Simulation summary

## TiTaSi2 (No. 25)
PET-OMAD-S (machine-learned potential) results
remark: doubtful: it relaxed to a cell whose proportions differ from the given one's by over 8%
lowest ω_opt(Γ) (< 0 if imaginary): 173.0 cm⁻¹

## SnSiO4 (No. 113), under biaxial strain of +1.5% in the (001) plane, other dimensions fixed
rigid-ion Morse (force field) results
elastic strain energy: 7.188 meV/atom
mean in-plane stress σ∥ (positive = tensile): 7.136 GPa

## Sn2MgO3 (No. 129), -2.25% isotropic strain within the (001) plane
rev-vdW-DF2 results
theoretical min. direct gap: 1.163 eV

## Zr3TiO8 (No. 21), -1.5% isotropic strain within the (100) plane
DFT-PBEsol results
volume per atom: 13.3 Å³/atom

## NaSbF6 (No. 225)
DFT-PBE results
conduction-band effective mass: 0.94 m0

## SrCaRu2O6 (No. 121)
DFT (r2SCAN) results
volume per atom: 11.8 Å³/atom

## C (Fd-3m)
GW (G0W0@PBE) results
theoretical band-gap energy: 5.49 eV
experiment: band gap 5.5 eV (diamond)

## Rb2PbO3 (No. 63), lattice parameters set to Cs2PbO3 values
AM05 results
theoretical band-gap energy: 1.22 eV

## SnAsF (No. 216), external pressure of 3 GPa
DFT-PBE results
a: 6.149 Å
ρ: 6.074 g/cm3
average nearest-neighbor distance ⟨dNN⟩: 2.663 Å
minimum first-shell coordination distance d_min of As: 2.663 Å
longest As–neighbour distance in the first coordination sphere: 2.663 Å
relative change in volume ΔV/V0: -3.826 %

## Tl3B2Ta2NbO12 (No. 38)
DFT-PBEsol results
conduction-band effective mass: 0.67 m0

## Sn3S2Se (C2/m), C2/m order
SevenNet-0 (machine-learned potential) results
enthalpy of formation: -0.42 eV per atom

## cubic NaTaO3, +3% [001] uniaxial strain, lateral dimensions fixed
PBE+SOC results
theoretical min. direct gap: 2.667 eV
experiment: unstrained NaTaO3 (perovskite, Pnma): band gap 4.0 eV (approximate)